DFT results

Within HSEsol, Se substituting for Br (site 1 of 3) in MoBr4 [C2/m] (1 in 24) is found to have a calculated largest energy gap near the Fermi level of 0.593 eV, a calculated gap between the highest occupied and lowest unoccupied levels of 0.593 eV, a net spin magnetisation per cell of 5 μ_B and a maximum site-projected spin moment of 1.057 μ_B. A neutral H interstitial in YbSi3 [I4/mmm] (Yb-rich limit, 64-atom supercell) was studied in DFT-PBEsol, where its defect formation enthalpy ΔHf equals 0.72 eV. Ge substituting for P (site 2 of 2) in B2PSb [R3m] (substitution level 1/18) was studied in SOGGA (remark: doubtful: it includes the strain energy of another functional's geometry), where its substitutional energy equals 0.52 eV. The (100) surface of Zn3Sb2 [P-1] (12.7 Å film) was studied in DFT-PBEsol, where its ionisation energy equals 4.41 eV. AlAgCu3Ti [Amm2] was studied in PET-MAD-S 1.6 (machine-learned potential), where its average volume per atom equals 13.7 Å^3/atom. Within mBEEF, an atomically thin sheet of ordered ZrS1.5Se0.5 [Pmn21] (4-layer-thick film) (remark: doubtful) is found to have an electron affinity of 5.54 eV. AuMg2Ba [Cmcm] was studied in DFT-r2SCAN, where its formation enthalpy equals -0.48 eV/atom. Cu3Pt2 [P42/m] was studied in DFT-r2SCAN, where its unit cell dimension a equals 5.837 Å and its c lattice constant equals 3.844 Å. The (1 1 0) surface plane of TcV [Pm-3m] (8.5 Å thick layer) was studied in HSE12s, where its vacuum work function equals 4.84 eV. The (0 1 0) surface plane of Cu5P2 [Ibam] (11.1 Å thick layer) was studied in DFT-r2SCAN, where its specific surface energy equals 0.91 J m-2. Within BEEF-vdW, Sb substituting for Ta in Ta4N5 [I4/m] (substitution level 1/16) is found to have a density of states N(E) averaged over approximately EF ± 0.4 eV of 0.205 states/eV per atom. Within DFT-HSE06, a neutral Al-on-Ga antisite (5-fold site) in Al4Ga3AuBa2 [P-4m2] (simulation box of 30 atoms) is found to have a density of states N(E) averaged over approximately EF ± 0.4 eV of 0.298 states/eV per atom. A neutral Hg-on-Te antisite (site 5 of 5) in ordered Cd0.8Hg0.2Te [Cm] (simulation box of 30 atoms) was studied in DFT-HSE06, where its calculated largest energy gap near the Fermi level equals 1.104 eV. When undoped Cd0.8Hg0.2Te (alloy, F-43m) is measured, the band gap is 1.05 eV (300 K, optical transmission). Within DFT-r2SCAN, Ge substituting for N (5-fold site) in Li2CsH6N3 [Cmcm] (substitution level 1/12) is found to have a net spin magnetisation per cell of 1 μ_B. C substituting for N (3-fold site) in Hf3N2O3 [Cmc21] (substitution level 1/8) was studied in r2SCAN+D3(BJ), where its net spin magnetisation per cell equals 1 μ_B and its maximum site-projected spin moment equals 0.488 μ_B. Within DFT-HSE06, SrLaBiZrO6 [R3] is found to have an average volume per atom of 16.0 Å^3/atom. Within DFT-HSE06, the (1 1 0) surface plane of ordered Hf1.5Ti0.5Pd [P4mm] (9.1 Å thick layer) is found to have a vacuum work function of 3.82 eV. A neutral Al vacancy (next to 10 Al and 1 Ni) in RuNiAl12 [Amm2] (42-atom cell, from the pure elements) was studied in DFT-PBEsol, where its defect formation enthalpy ΔHf equals -0.20 eV. AlTlPo2 [I4/mcm] was studied in DFT-PBEsol (remark: doubtful: the gap is so narrow that the bands may be crossed or inverted), where its calculated E_gap equals 0.03 eV. Within DFT-PBEsol, the (001) surface of CoVO4 [C2/m] (17.8 Å film) is found to have a specific surface energy of 0.89 J m-2. Within r2SCAN-L, WV3C4 [Fmm2] (remark: doubtful: it includes the strain energy of another functional's geometry) is found to have an energy of mixing ΔE_mix (reference states: VC and WC, both in space group P-6m2) of 33.79 meV/atom. A neutral Pd-site vacancy (4-fold site) in ZnPd3La2Ge4 [P-4m2] (30-site supercell, all Δμ = 0 relative to the elemental phases) was studied in PET-MAD-S 1.6 (machine-learned potential), where its defect formation enthalpy ΔHf equals 1.74 eV. The (1 0 1) surface plane of VO2 [I4/m] (8.1 Å thick layer) was studied in DFT-PBEsol, where its vacuum work function equals 5.40 eV. In experiments on VO2 (P21/c), the work function is 4.81 eV. Within DFT-r2SCAN, Al5Ni2RhCo2 [Amm2] is found to have a unit cell dimension a of 2.846 Å, a b of 4.085 Å, a c lattice constant of 20.45 Å, a crystallographic density Dx of 6.607 g cm⁻³, an average nearest-neighbour interatomic distance of 2.462 Å and a mean interatomic distance between nickel and its 8 nearest neighbouring atoms of 2.490 Å. Na substituting for Sr in CuSr2O3 [Immm] (substitution level 1/10) was studied in DFT-r2SCAN, where its density of states N(E) averaged over approximately EF ± 0.4 eV equals 0.099 states/eV per atom. Within DFT-r2SCAN, the (0 0 1) surface plane of SnO2 [Fd-3m] (8.9 Å thick layer) is found to have an ionisation energy of 6.53 eV. In experiments on SnO2 (rutile, P42/mnm), the ionisation energy is 8.5 eV. VHf [Pm-3m] was studied in PET-OMat-S (machine-learned potential), where its G_VRH equals 28.27 GPa, its isotropic Young's modulus in the Voigt–Reuss–Hill (VRH) scheme equals 77.68 GPa, its ΔE_mix vs. Im-3m V and Im-3m Hf equals 89.45 meV/atom, its VRH Poisson's ratio equals 0.374, its vL (polycrystal) equals 3.680 km/s and its transverse acoustic velocity vT in polycrystalline form equals 1.651 km/s. Within DFT-PBEsol, As substituting for Te in MnPd2Te4 [I41/amd] (substitution level 1/16) is found to have a density of states N(E) averaged over approximately EF ± 0.4 eV of 0.640 states/eV per atom, a spin polarisation near the Fermi level of -12.29 %, a net spin magnetisation per cell of 9.851 μ_B and a maximum site-projected spin moment of 3.026 μ_B. Bi substituting for Sn in Sn2Ba3O7 [I4/mmm] (substitution level 1/4) was studied in N12-SX (remark: doubtful), where its calculated largest energy gap near the Fermi level equals 1.101 eV, its net spin magnetisation per cell equals 0.500 μ_B and its maximum site-projected spin moment equals 0.124 μ_B. Within DFT-HSE06, the (0 1 0) surface plane of TaTiO4 [P2/c] (11.3 Å thick layer) is found to have a maximum site-projected spin moment of 0.754 μ_B. The (11-20) surface plane of ordered In0.25Al0.75Sb [R3m] (11.1 Å thick layer) was studied in DFT (LDA), where its ionisation energy equals 4.84 eV. A (0001) film of Pt2Cu (about 13 Å thick) was studied in DFT-PBEsol, where its unit cell dimension a equals 2.697 Å, its average nearest-neighbour interatomic distance equals 2.616 Å and its thickness t measured between outermost atomic centres equals 10.85 Å.